Calculations on AlGa$_{2}$BAs$_{4}$ (space group P3m1) with PET-OMAD-S (machine-learned potential) yield a minimum optical phonon frequency ω$_{min}$ at the Γ point (imaginary modes negative) of 48.58 1/cm.
With PBE, we obtain for a sheet of ScSb$_{3}$Se$_{2}$Te$_{4}$ (+4.8% uniaxial strain in its plane, at right angles to a shortest lattice vector) (remark: doubtful) an electron affinity χ of 4.2 eV.
With PET-MAD-S 1.6 (machine-learned potential), we obtain for NbGa3 (space group I4/mmm) a mean atomic volume of 16 Å3/atom. As measured, it has a volume of 15.69 Å³/atom (diffraction).
With PET-OMAD-S (machine-learned potential), we obtain for Zr3TiN4 (space group Pmmm) a mean atomic volume of 11 Å3/atom.
With MACE-MPA-0 (machine-learned potential), we obtain for BaTiO2Te (space group I4mm) a mean atomic volume of 19 Å3/atom.
With PET-MAD-S 1.6+D3(BJ) (machine-learned potential), we obtain for BiSbTe$_{3}$ (space group R3m) (+0.75% uniaxial strain along [11-20]) a mean atomic volume of 34 Å3/atom.
Calculations on InB$_{3}$N$_{2}$As$_{2}$ (space group R3m) (on the lattice of GaB3N2As2) with PBEsol yield a mean nearest-neighbor separation of 1.830 Å and a mean distance d$_{avg}$ of the 4 nearest atoms from the In site of 2.057 Å.
Calculations on PbBaO$_{2}$S (space group P4/mmm) (on the lattice of BaSnO2S) with PBEsol (remark: doubtful) yield a D(E) averaged from about 0.2 eV below to about 0.2 eV above E$_{F}$ of 0.203 states/eV per atom.
With rSCAN, we obtain for SnVO$_{4}$ (space group Pnc2) a largest atomic spin magnetic moment of 1.030 Bohr magnetons.
Calculations on h-WO$_{3}$ (space group P6/mmm) with LDA yield a bulk modulus K of 193 GPa. In the lab, WO3 (P21/c) shows a bulk modulus of 27 GPa.
Calculations on CuSe (space group P42/mmc) with LDA yield a D(E) averaged from about 0.2 eV below to about 0.2 eV above E$_{F}$ of 0.338 states/eV per atom, a Fermi velocity averaged over the Fermi surface of 7.615 10⁵ m/s, a C$_{11}$ of 105.8 GPa, a C$_{12}$ of 34.05 GPa, a C$_{13}$ of 76.82 GPa and a C$_{33}$ of 200.6 GPa.
With HSE06, we obtain for SnPb$_{6}$S$_{7}$ (space group R-3) (-3% uniaxial strain along [11-20]) a computed band gap of 0.2 eV.
With MACE-MPA-0 (machine-learned potential), we obtain for Ga$_{7}$N$_{3}$As$_{3}$P (space group R3m) a formation energy per atom of -0.2 eV atom⁻¹.
Calculations on B2 ZrCu (-2% biaxial strain in the (111) plane) with PBEsol yield a length of lattice vector a of 3.207 Å, a density of 7.804 g/cc, a mean nearest-neighbor separation of 2.750 Å, a minimum distance from Cu to its nearest neighbors of 2.750 Å, a longest Cu bond length in the first coordination shell of 2.855 Å and a relative change in the (111) interplanar spacing of 2.236 %. Experimentally, unstrained ZrCu (amorphous, metallic glass) has a density of 7.33 g/cm³. Experimentally, unstrained ZrCu (Pm-3m) has a = 3.262 Å (experimental value quoted from Pearson's handbook).
With PBEsol, we obtain for Ru$_{2}$NbTi (space group P4/mmm) a density of 9.659 g/cc, a mean nearest-neighbor separation of 2.651 Å, a length of lattice vector a of 3.057 Å, a c of 6.310 Å and a mean distance d$_{avg}$ of the 14 nearest atoms from the Nb site of 2.883 Å.
With PBEsol, we obtain for Th$_{2}$N$_{2}$Se (space group I4/mmm) a minimum optical phonon frequency ω$_{min}$ at the Γ point (imaginary modes negative) of 60.68 1/cm, an orientationally averaged electronic relative permittivity ε$_{r}$,∞ of 9.081 and a mean long-wavelength refractive index of 3.013.
With rVV10, we obtain for Au (space group Im-3m) a mean atomic volume of 19 Å3/atom. As measured, Au (Fm-3m) has a volume of 16.88 Å³/atom (293 K, diffraction).
With SevenNet-l3i5 (machine-learned potential), we obtain for Al$_{2}$Zr$_{5}$C$_{3}$ (space group R-3m) a bulk modulus K of 129 GPa.
With B3LYP, we obtain for cubic TiBaO$_{3}$ (space group Pm-3m) (+1.2% biaxial strain in the (001) plane) a computed direct band gap of 3.379 eV. In the lab, unstrained TiBaO3 (Pm-3m) shows a band gap of 3.41 eV (thermal gap from high-temperature equilibrium conductivity (above 600 C), conductivity minimum vs PO2).
With PBEsol, we obtain for Mg$_{2}$HgSeTe$_{2}$ (space group P3m1) (+1.2% biaxial strain in the (0001) plane) a relative change in the (0001) interplanar spacing of -1.040 %.
With HSE06@PBE, we obtain for Mo4SSeTe6 (space group Pm) (+1.5% uniaxial strain along [010], other dimensions held) a computed direct band gap of 1.321 eV.
Calculations on Co$_{7}$Cu (space group P4/mmm) with PBEsol yield a D(E) averaged from about 0.2 eV below to about 0.2 eV above E$_{F}$ of 1.128 states/eV per atom, a spin polarization near the Fermi level of -72.54 % and a largest atomic spin magnetic moment of 1.648 Bohr magnetons.
With PBEsol, we obtain for a sheet of Ga$_{2}$SeTe$_{2}$ a mean nearest-neighbor separation of 2.714 Å, a thickness between the outermost atoms of 6.472 Å, a length of lattice vector a of 3.814 Å and a mean distance d$_{avg}$ of the 6 nearest atoms from the Ga site of 2.733 Å.
With r²SCAN, we obtain for Fe7Sn4 (space group P-6m2) a D(E) averaged from about 0.4 eV below to about 0.4 eV above E$_{F}$ of 0.655 states/eV per atom, a spin polarization near the Fermi level of -58.55 % and a largest atomic spin magnetic moment of 2.821 Bohr magnetons.
Calculations on NiPdCo (space group P3m1) with LDA yield a magnetic moment of 0.9 Bohr magnetons per atom.
Calculations on rhombohedral AlBiO$_{3}$ with WC (remark: doubtful: it includes the strain energy of another functional's geometry) yield a formation energy per atom of -2.2 eV atom⁻¹.
With PET-OMAD-S+D3(BJ) (machine-learned potential), we obtain for Ag$_{2}$CO$_{3}$ (space group P2$_{1}$/m) (+1.5% biaxial strain in the (100) plane) a mean atomic volume of 12 Å3/atom. In the lab, unstrained Ag2CO3 (P21/m) shows a volume of 12.57 Å³/atom (diffraction).
With PBE, we obtain for WMoO6 (space group P4/mmm) (at 5 GPa) a relative volume variation of -2.162 %.
Calculations on Ga$_{2}$SeS (space group R3m) with HSE06@PBE yield a computed direct band gap of 2.071 eV.
With PBE, we obtain for Pb$_{4}$SSe$_{2}$Te (space group P3m1) a mean atomic volume of 39 Å3/atom.
Calculations on SnMoSe$_{4}$ (space group P2/m) with LDA (remark: without LO-TO splitting) yield an ω$_{max}$(Γ) of 253 1/cm.
With r²SCAN, we obtain for SnSi$_{2}$O$_{6}$ (space group C2) (at 3 GPa) a longest Si bond length in the first coordination shell of 1.632 Å and a relative volume variation of -7.499 %.